First-principles data

r²SCAN+SOC predicts that trigonal Mg₆MnAs₂ (P3, trigonal) (remark: doubtful: it includes the strain energy of another functional's geometry) has an energy relative to the P-62m order with 50% unlike pairs of 42.78 meV/atom.

r²SCANh gives triclinic C₄H₂₀Cl₆Ir₂O₆ (P1̄, triclinic) (+1.6% biaxial strain in (001), no Poisson relaxation) a calculated smallest direct gap of 3.433 eV.

PET-MAD-S 1.6 (machine-learned potential) predicts that rhombohedral BaTaP₂ (R3̄m, rhombohedral) has an energy of formation of -0.95 eV per atom.

LDA gives Ag8InSn2 (C2/m) a density of states within about 0.4 eV of the Fermi level of 0.289 states/eV per atom.

LDA gives alpha-PbO₂ (remark: doubtful: it relaxed to a cell whose proportions differ from the given one's by over 8%) a volume of 13.0 Å³ per atom. Measurements on PbO2 (Pbcn) find a volume of 13.49 Å³/atom (diffraction).

PBEsol predicts that tetragonal CrPt₂Ga (P4/mmm, tetragonal) has a bulk modulus of 204 GPa.

r2SCAN predicts that triclinic Y₃CuSe₆ (P1̄, triclinic) (under uniaxial strain of +3% in the [001] direction, other dimensions fixed) has a density of states within about 0.2 eV of the Fermi level of 0.221 states/eV per atom, an energy relative to the unstrained cell of 6.257 meV/atom and a uniaxial stress, positive in tension of 2.471 GPa.

EAM (force field) gives Ti4W5 (P-3m1) a volume of 16.6 Å³ per atom.